Simulation summary

| crystal | symmetry | system | functional | average volume per atom [Å3/atom] | measured |
|---|---|---|---|---|---|
| Ba<sub>3</sub>MgO<sub>4</sub> | R-3c | - | r²SCAN | 18.9 | - |
| Ca<sub>2</sub>ThTe<sub>3</sub>S | Amm2 | - | r2SCAN+D3(BJ)-ATM | 34.1 | - |
| ScTiRh | P4/nmm | - | r²SCAN | 17.7 | - |
| Ir<sub>2</sub>C | Pnnm | - | HISS | 11.7 | - |
| 2H-SiC | P6<sub>3</sub>mc | [1-100] axis strained uniaxially by -0.8% | SCAN | 10.2 | unstrained SiC (P63mc): volume 10.34 Å³/atom (diffraction) |
| KMgAuSe2 | P2/c | - | GGA-PBEsol | 26.8 | - |
| B19 MoPt | - | (010) in-plane biaxial strain of -0.8% | r²SCAN | 15.0 | - |
| ScNbO4 | Cmc21 | +1.6% biaxial strain in the (001) plane | PET-MAD-S 1.6 (machine-learned potential) | 13.0 | - |
| A15 Nb<sub>3</sub>Ir | - | - | r²SCAN | 17.0 | volume 16.92 Å³/atom (diffraction) |
| ordered InBr<sub>0.75</sub>Cl<sub>0.25</sub> | Cm | - | r²SCAN | 32.0 | - |
| ordered BaGa<sub>0.5</sub>Al<sub>0.5</sub> | R3m | - | HSE06 | 40.8 | - |
| SnSi<sub>4</sub>Ge<sub>2</sub>C<sub>3</sub> | Cm | - | r²SCAN | 15.1 | - |
| Hg3ZnSe4 | Amm2 | at 2 GPa | PET-OMat-S (machine-learned potential) | 27.7 | - |
| Ni<sub>2</sub>Au | I4/mmm | - | LDA | 12.4 | - |
| Cu<sub>2</sub>HgSiSeTe<sub>3</sub> | Cm | [100] axis strained uniaxially by -2.4% | AM05 | 26.6 | - |
| Sn<sub>4</sub>PbS<sub>2</sub>Se<sub>3</sub> | Imm2 | - | PET-OMat-S (machine-learned potential) | 27.3 | - |
| CaLaAl<sub>2</sub>Si<sub>2</sub> | P-3m1 | - | HSE06 | 22.6 | - |
| ordered Sr<sub>0.5</sub>Ca<sub>0.5</sub>Sb<sub>2</sub> | P-1 | (001) in-plane biaxial strain of -1% | HISS | 30.6 | - |
| CaO<sub>2</sub> | Cmcm | - | SevenNet-l3i5 (machine-learned potential) | 14.5 | - |
| NbWRuC | P-6m2 | - | HSE06 | 13.1 | - |
| BeCd<sub>4</sub>S<sub>2</sub>Se<sub>3</sub> | Imm2 | - | GGA-PBEsol | 24.2 | - |
| Ag<sub>2</sub>HPS<sub>4</sub> | P1 | - | GGA-PBEsol | 18.8 | - |
| BSe | P6<sub>3</sub>/mmc | - | rev-vdW-DF2 | 13.4 | - |
| Rb2NaAsCl6 | Fm-3m | - | r²SCAN | 27.8 | - |